crystal & symmetry & system & theory & remark & result & lab value \\
\hline
Rb3TlAu6Se5 & P-62c & - & G0W0 with spin-orbit coupling & - & calculated electronic band gap 2.5 eV & - \\
L-SbOF & Pnma & - & r²SCAN & - & volume per atom 18 A^3/atom & volume 16.62 Å³/atom (diffraction) \\
Dy4Sb3Se & Cmmm & - & RPBE & +0.57 eV on another face & N adsorption energy (RPBE) 0.29 eV & - \\
InGaSe3 & P61 & - & a search for surface states (r²SCAN+rVV10) & may differ on a face or cut of like energy & calculated energy depth to which empty surface states extend into the bandgap 0.00 eV; calculated energy by which filled surface states extend into the bandgap 0.17 eV; calculated total extent of surface states into the band gap 0.17 eV & - \\
WAu$_{3}$Sr$_{2}$Ba$_{8}$O$_{16}$ & P$\bar{4}$m2 & - & r²SCAN & - & density 7.28 g/cc; energy relative to the most stable decomposition products 229 meV atom⁻¹; atomization energy per atom 4.99 eV atom⁻¹ & - \\
14H-SiC (11$\bar{2}$2) surface & - & - & r²SCAN & may be polar & E$_{surf}$ 3.3 J/m2 & SiC (hexagonal, P63mc): mean surface energy 3 J/m² \\
InZnAsTe & R3m & - & the study of doping limits (r²SCAN+rVV10, against HSE06's band edges) & - & CBM energy minus n-type Fermi-level pinning energy -0.103 eV; E$_{F}$ − E$_{V}$ at the p-type doping limit 0.06 eV & - \\
Ru$_{3}$Ba$_{6}$O$_{14}$ & P3 & neutral O vacancy & r²SCAN & - & change in net magnetic moment per vacancy 0.00 μ_B & - \\
Sn$_{3}$Sr$_{9}$O$_{2}$ & P$\bar{3}$m1 & F at an interstitial site & a hydrogen-like model (on r²SCAN's band mass) & a hydrogen-like estimate & position of the defect's donor level below E$_{CBM}$ 0.00 eV; deepest defect level measured from the nearest band edge 0.00 eV & - \\
Heusler Co2TiAl & Fm-3m & - & r²SCAN & - & density 6.49 g/cc; energy relative to the most stable decomposition products -81 meV atom⁻¹; atomization energy per atom 5.04 eV atom⁻¹; DOS at E$_{F}$ 0.25 per eV per atom & - \\
BeGeN2 & Pna21 & interstitial Fe & r²SCAN, against HSE06's band edges & - & position of the defect's donor level below E$_{CBM}$ 2.05 eV; acceptor energy level E$_{A}$ measured from the top of the valence band 4.01 eV; deepest defect level measured from the nearest band edge 2.51 eV & - \\
PtFe$_{2}$ & I4/mmm & - & r²SCAN & - & volume per atom 13 A^3/atom & - \\
BiLa$_{3}$O$_{7}$ (011) surface & Cmcm & - & r²SCAN & - & E$_{surf}$ 0.8 J/m2 & - \\
(10-10) rhombohedral Ba1 F6 Sn1 surface & R-3, no. 148 & - & r²SCAN & - & E$_{surf}$ 0.4 J/m2 & - \\
SnAc$_{2}$Te & R$\bar{3}$m & NM calculation & r²SCAN+rVV10 & - & density 7.40 g/cc; atomization energy per atom 4.78 eV atom⁻¹; DOS at E$_{F}$ 0.119 per eV per atom & - \\
Na6Hf2O7 & C2/c & - & r²SCAN+rVV10 & - & density 5.38 g/cc; energy relative to the most stable decomposition products 51 meV atom⁻¹; atomization energy per atom 5.21 eV atom⁻¹ & - \\
ScNi$_{2}$SbO$_{6}$ (11$\bar{2}$0) surface & R3 & - & r²SCAN+U+rVV10 & from the mean of two faces 0.3 eV apart & E$_{vac}$ − E$_{CBM}$ (semilocal DFT) 3.95 eV; depth of the valence band maximum below the vacuum level in semilocal DFT 7.41 eV & - \\
TiNiSi-type CoMnGe (101) surface & - & - & r²SCAN & - & electron work function 4.4 eV & - \\
SrCa(CO$_{3}$)$_{2}$ & Pmc2$_{1}$, no. 26 & - & r²SCAN+rVV10 & - & density 3.47 g/cc; energy relative to the most stable decomposition products 7 meV atom⁻¹; atomization energy per atom 6.16 eV atom⁻¹ & - \\
HgGa4As4Se & R3m & - & r²SCAN+rVV10 & - & density 6.05 g/cc; energy relative to the most stable decomposition products 17 meV atom⁻¹; atomization energy per atom 3.18 eV atom⁻¹ & - \\
CsCu5S3 & Pmma & - & HSE06 & - & calculated electronic band gap 1.2 eV & band gap 1.41 eV (UV-vis diffuse reflectance) \\
PbRb$_{3}$F$_{6}$ & P2$_{1}$/c & - & HSE06 & - & calculated electronic band gap 1.4 eV & - \\
Sr2V3O9 & Cc & - & r²SCAN+rVV10 & - & density 4.30 g/cc; energy relative to the most stable decomposition products -7 meV atom⁻¹; atomization energy per atom 6.16 eV atom⁻¹ & - \\
Nb$_{14}$S$_{5}$ (100) surface & Pnma & - & r²SCAN & - & adsorption energy E$_{ads}$ of H at the r2SCAN level -1.13 eV & - \\